When BiCuSe₂ [R-3m] is calculated with r2SCAN, of the electrons alone, the index of refraction (n) is 5.213 and the optical anisotropy Δn is 0.183.
We ran r2SCAN meta-GGA on Pt5TlSb [P4/mmm] and found that its theoretical density is 17.32 g/cm3, its decomposition energy ΔEd (compound minus competing phases) is 18 meV atom⁻¹, its cohesive energy (E_coh) is 4.91 eV/atom and its DOS at EF is 0.17 per eV per atom.
When RaIn2Sb2 [P-6m2] is calculated with r2SCAN+rVV10, the formation energy is -0.59 eV/atom.
We ran r2SCAN meta-GGA on TiS [P6₃/mmc] and found that its atomic volume is 14.8 Å³/atom. Experiment gives TiS (P63/mmc) a volume of 15.18 Å³/atom (diffraction).